{"formula": "TaNb₂Ru₉", "sg": "P-3m1", "case": "(0001) surface, t_film = 13.3 Å", "xc": "GGA-PBEsol", "near-Fermi-level density of states (DOS, window half-width ≈ 0.2 eV) [states/eV per atom]": 1.027}
{"formula": "Pt3Cu", "sg": "Pmmm", "case": "(110) surface, 6.8 Å film", "xc": "WC", "near-Fermi-level density of states (DOS, window half-width ≈ 0.2 eV) [states/eV per atom]": 1.609}
{"formula": "lanthanum yttrium oxide (LaYO₃)", "sg": "P3m1", "case": "(11-20) surface, t_film = 5.7 Å", "xc": "HSE06@PBE", "calculated minimum vertical band gap [eV]": 4.007}
{"formula": "Hf₃SSe₅", "sg": "Cm", "xc": "GGA-PBE", "remark": "doubtful: it includes the strain energy of another functional's geometry", "formation enthalpy [eV per atom]": -1.45}
{"formula": "3R-molybdenum diselenide", "xc": "HSE06@PBE", "calculated band gap Eg [eV]": 1.16, "experiment": "MoSe2 (3-layer polytype, R3m): optical gap = 1.51 eV (nanostructure, 2 layers, photoluminescence)"}
{"formula": "wolframite indium tantalate", "sg": "P2/c", "case": "(001) surface, t_film = 7.8 Å", "xc": "GGA-PBEsol", "electron affinity [eV]": 4.04}
{"formula": "lithium niobate (LiNbO₃)", "sg": "C2/c", "case": "(001) surface, t_film = 4.9 Å", "xc": "r²SCAN", "surface energy [J/m2]": 1.70}
{"formula": "WSSe", "case": "sheet", "xc": "GGA-PBE", "remark": "doubtful", "ionization energy [eV]": 5.65}
{"formula": "GeBiSbTe₄", "sg": "R3m", "case": "2D form, 1L", "xc": "r²SCAN", "calculated minimum vertical band gap [eV]": 0.702, "experiment": "bulk GeBiSbTe4 (trigonal, R-3m): band gap = 0.2 eV"}
{"formula": "CaHfNP", "sg": "R3m", "case": "(11-20) surface, 3.5 Å film", "xc": "GGA-PBE", "mean NN distance [Å]": 2.235, "z_max − z_min of the slab's atomic positions [Å]": 2.579, "shortest interatomic distance [Å]": 1.998}
{"formula": "ScSbGa2YN5", "sg": "Imm2", "xc": "GGA-PBEsol", "volumetric mass density [g/cm³]": 5.356, "mean NN distance [Å]": 2.081, "a-axis length [Å]": 3.391, "lattice parameter b [Å]": 3.424, "c-axis lattice parameter [Å]": 24.84, "average nearest-neighbor distance around Sc (CN = 4) [Å]": 2.089}
{"formula": "SnGe₃S₆Se₂", "sg": "P1", "xc": "GGA-PBEsol", "effective mass of electrons [m0]": 0.37}